First-principles data

formula & symmetry & method & volume per atom [Å3/atom] & measured \\
\hline
CuNi2AsO6 & R3 & r2SCAN+U & 10 & - \\
LaMn2C3 & Cmcm & DFT-r2SCAN & 13 & - \\
NaTlAg2Te2 & P-3m1 & r2SCAN+rVV10 & 27 & - \\
monoclinic Na$_3$BiPu$_2$Te$_6$ & C2/m, monoclinic & r2SCAN+rVV10 & 32 & - \\
ScCuBi₂ & No. 129 & DFT-r2SCAN & 23 & - \\
Na5Sr3 & P4/mmm & DFT-r2SCAN & 45 & - \\
Ti4AuSnN2 & P-6m2 & DFT-r2SCAN & 14 & - \\
orthorhombic Tl$_3$PS$_4$ & Pnma, orthorhombic & r2SCAN+rVV10 & 26 & volume = 26.53 Å³/atom (diffraction) \\
triclinic C$_{24}$H$_{28}$B$_2$N$_{16}$O$_2$Sr & P$\bar{1}$, triclinic & r2SCAN+rVV10 & 10 & - \\
Zn2MnO4 & P4322 & r2SCAN+U & 10 & - \\
Fe3GaAl & R-3m & DFT-r2SCAN & 14 & - \\
orthorhombic Rh$_5$GaSn$_2$ & Pbam, orthorhombic & DFT-r2SCAN & 15 & - \\